First-principles data

Within HSEsol, monoclinic GeO7Sc2Si (space group Cm) (with the lattice vectors of Y2GeSiO7) is found to have a theoretical direct band gap of 5.935 eV.
rhombohedral CsGeBr3 (space group R3m) (+2.25% shear strain between [0001] and [11-20]) was studied in HSE06@PBE, where its theoretical direct band gap equals 0.960 eV.
tetragonal LuNbO4 (space group P-4m2) was studied in rSCAN, where its theoretical direct band gap equals 2.358 eV.
trigonal AlGaN2 (space group P3m1) (+2% strain along [0001], no Poisson relaxation) was studied in LDA, where its theoretical direct band gap equals 2.524 eV.
Zn2TiSnO6 (space group R3) was studied in GLLB-SC, where its theoretical direct band gap equals 4.849 eV.
Within PBE+D3, monoclinic Al3GaN4 (space group Cm) (+0.5% isotropic strain within the (001) plane) is found to have a theoretical direct band gap of 3.515 eV. Measurements on Al0.75Ga0.25N (alloy, wurtzite, P63mc) find a band gap of 5.25 eV (film, 300 K, deep-UV photoluminescence).
Within HSE06@PBE, SnGeO4 (space group Cmmm) (-1.5% uniaxial strain along [010]) is found to have a theoretical direct band gap of 2.422 eV.
Within HSE06@PBE, monoclinic CdS2Zn (space group Pm) (+1.5% (001) biaxial strain, out-of-plane dimension fixed) is found to have a theoretical direct band gap of 2.342 eV.